Computed values

## MgCaSr14 (space group P4/mmm, no. 123), neutral hydrogen interstitial, 32 atoms per supercell
HSE06 results
D(E) averaged from about 0.4 eV below to about 0.4 eV above E_F: 0.987 states/eV per atom

## BaMgAgGe2 (space group I-4m2), (100) surface, 4.5 Å film
r²SCAN results
specific surface energy: 0.83 J/m2

## Mg9AlPd4Cu2 (space group P1), far pair
r²SCAN results
D(E) averaged from about 0.4 eV below to about 0.4 eV above E_F: 0.326 states/eV per atom

## InPd2La3Mg3 (space group P-62m, no. 189), (10-10)-oriented surface, 19.6 Å thick
GGA-PBEsol results
specific surface energy: 1.05 J/m2

## IrBa2O6 (space group Fm-3m, no. 225), neutral vacancy on the barium sublattice, 72 atoms per supercell
r²SCAN results
D(E) averaged from about 0.4 eV below to about 0.4 eV above E_F: 0.578 states/eV per atom

## tetragonal triuranium silicide
GGA-PBEsol results
V/N: 18.4 Å3/atom
measured: volume = 19.77 Å³/atom (diffraction)

## GaAg2CaS4 (space group I-42m, no. 121), (100)-oriented surface, 6.8 Å thick
r²SCAN results
E_vac − E_F: 6.52 eV

## BSe (boron monoselenide), boron-site silicon in a sheet, substitution level 1/32
MACE-MPA-0 (machine-learned potential) results
ΔE_sub: 0.46 eV

## Sn7BeMn4 (space group Cm, no. 8), near pair
GGA-PBEsol results
shortest Be–Be distance: 2.313 angstrom

## W7Ag (space group Cmmm)
HSE06 results
computed energy band gap: 0.00 eV

## NiCo7 (space group Fm-3m, no. 225)
GGA-PBEsol results
net spin moment: 1.49 μB/atom

## Al2InSb3 (space group C2, no. 5), (100)-oriented surface, 13.3 Å thick
HSE12 results
computed minimum direct energy gap: 1.509 eV

## ordered In0.75Al0.25P (space group I-42m, no. 121), neutral vacancy on the indium sublattice (site 2 of 2), 32 atoms per supercell
HSE06 results
computed maximum gap around the Fermi energy: 1.339 eV
computed energy of the lowest unoccupied state relative to the highest occupied state: 0.000 eV
measured: In0.75Al0.25P (alloy, P63mc): band gap = 2.05 eV (nanostructure, 300 K, cathodoluminescence)

## Ga4WCrTi4 (space group P4/m, no. 83)
PBEsol+SOC results
computed energy band gap: 0.00 eV

## MnNaRb2O4 (space group P2_1/m, no. 11), oxygen-site sulfur (site 1 of 3), substitution level 1/16
BEEF-vdW results
total spin moment m_s of the cell: 8.003 μB
maximum atom-resolved spin moment: 1.590 μB

## Fe2ScYCGe2 (space group Cm, no. 8)
PBEsol+DMFT results
largest lasting magnetic moment of any d shell in the paramagnetic regime: 0.190 μB
largest instantaneous d-shell moment m_inst: 1.726 μB
mass enhancement factor: 1.214

## Pd25Ge9 (space group P-3, no. 147)
OFR2 results
D(E) averaged from about 0.4 eV below to about 0.4 eV above E_F: 0.442 states/eV per atom

## K2AgVSe4 (space group Fddd), (100) surface, 7.3 Å film
HISS results
remark: doubtful
CBM depth below vacuum: 3.67 eV

## AuAsTe4 (space group C2/m, no. 12)
GGA-PBEsol results
D(E) averaged from about 0.4 eV below to about 0.4 eV above E_F: 0.512 states/eV per atom

## triclinic bismuth tantalate, tantalum-site ruthenium (site 1 of 2), substitution level 1/4
HISS results
remark: doubtful: differences from other cells or methods may come from unequal k-meshes, smearings or other settings
maximum atom-resolved spin moment: 1.800 μB

## MgHgZn2Se2S2 (space group Cm)
SevenNet-l3i5 (machine-learned potential) results
Hill-averaged shear modulus G_H: 18.11 GPa
polycrystalline Young's modulus (Hill): 48.74 GPa
highest zone-center phonon frequency of the computed cell: 327.0 cm^-1
formation energy referenced to the Cm phases of MgHgZn2Se4 and MgHgZn2S4: -1.704 meV per atom
ν (Hill average): 0.345
longitudinal wave speed c_L in a polycrystal: 3.942 km/s

## InAl4P2As3 (space group Cm), (010) surface, 8.0 Å film
GGA-PBEsol results
specific surface energy: 0.80 J/m2

## V4SiSb2 (space group I4/mcm), (101) surface, 6.3 Å film
r²SCAN results
E_vac − E_F: 4.28 eV

## zinc-blende ZnS (space group F-43m)
r²SCAN results
Hill-averaged shear modulus G_H: 36.69 GPa
polycrystalline Young's modulus (Hill): 95.45 GPa
elastic stiffness constant C11: 109.4 GPa
elastic stiffness constant C12: 65.07 GPa
elastic stiffness constant C44: 51.44 GPa
ν (Hill average): 0.301
measured: shear modulus = 31.2 GPa (β), Young's modulus = 75 GPa (zincblende), C11 = 104.6 GPa (zincblende, 300 K), C12 = 66.6 GPa (zincblende), C44 = 46.13 GPa (single crystal, 300 K), Poisson's ratio = 0.29 (sphalerite, CVD material)

## ULi2N2 (space group P-3m1, no. 164), neutral vacancy on the uranium sublattice, 30-atom cell, chemical potentials of the pure elements
GGA-PBEsol results
energy of formation: 0.51 eV

## CuAgSc4 (space group P4/mmm, no. 123), (110)-oriented surface, 9.1 Å thick
vdW-DF-cx results
D(E) averaged from about 0.2 eV below to about 0.2 eV above E_F: 1.280 states/eV per atom
maximum atom-resolved spin moment: 0.001 μB

## AlIn2As3 (space group P-3m1, no. 164), (10-10)-oriented surface, 16.9 Å thick
MS1 results
E_vac − E_F: 4.41 eV

## InYSe3 (space group P2_1/m, no. 11), (010)-oriented surface, 8.3 Å thick
r²SCAN results
specific surface energy: 0.46 J/m2

## GaPdRh (space group I4mm, no. 107), neutral antisite palladium on the gallium sublattice, 27 atoms per supercell
HSE06 results
D(E) averaged from about 0.4 eV below to about 0.4 eV above E_F: 0.484 states/eV per atom

## NbTaO5 (space group P2/m, no. 10), neutral antisite tantalum on the niobium sublattice, 28-atom cell, chemical potentials of the pure elements
PET-OMat-S (machine-learned potential) results
energy of formation: -1.18 eV

## InAgBa4 (space group P4/mmm, no. 123), (101)-oriented surface, 7.9 Å thick
GGA-PBEsol results
specific surface energy: 0.42 J/m2

## CuInHfSe4 (space group Imma), Zn substituting for Cu, 1 in 4
GGA-PBEsol results
ΔE_sub: -0.49 eV